GdGe₂MnRu (space group I4̄m2, No. 119), +2% equibiaxial strain in (001) by PBEsol+DMFT (remark: 4f levels left out) => calculated electronic band gap 0.00 eV
SSeTe₂W₂ (space group P3m1, No. 156) by HSE06 => calculated electronic band gap 0.59 eV
Li₂O (space group Pnma, No. 62), -3% equibiaxial strain in (100) by HSE06 => calculated electronic band gap 8.12 eV; vs measured: unstrained Li2O (Fm-3m): band gap = 8.0 eV
Hg₃SSe₄Zn₂ (space group R3m, No. 160) by HSE12s => calculated electronic band gap 0.59 eV
CGeN₂ (space group P6₃/mmc, No. 194) by HSE06 => calculated electronic band gap 0.91 eV
CO₂ (space group Pnma, No. 62), relaxed from Pna2_1 by HSE06+D3 => calculated electronic band gap 8.37 eV
CFe₂Sc₂Sn₂ (space group C2/m, No. 12), non-spin-polarized by r²SCAN => calculated electronic band gap 0.00 eV
BePb₂Se₄Zn (space group Pmmm, No. 47) by r²SCAN => calculated electronic band gap 0.00 eV
Y3Os2Au (space group P4/mmm) by HSE06 => calculated electronic band gap 0.00 eV
Al₃W (space group I4/mmm, No. 139) by GW (G0W0 from PBE) => calculated electronic band gap 0.00 eV
half-Heusler GeNiTi (space group F4̄3m, No. 216), +2.4% strain along the [111] axis, no transverse cell relaxation by HSEsol => calculated electronic band gap 0.79 eV
K2Se5 (space group C2/m) by HSE06 => calculated electronic band gap 1.58 eV
As₄Ga₄HgS (space group R3m, No. 160), -2.4% equibiaxial strain in (101̄0) by r²SCAN => calculated electronic band gap 0.80 eV
AsAuN₂Ti₄ (space group P6̄m2, No. 187) by PBEsol => calculated electronic band gap 0.00 eV
RhTa (space group P4/mmm, No. 123) by r²SCAN => calculated electronic band gap 0.00 eV; vs measured: RhTa (phase not stated): band gap = 0 eV (a metal, no gap)
palmierite-type Ba₃Nb₂O₈, -0.5% equibiaxial strain in (0001) by revTPSS => calculated electronic band gap 4.80 eV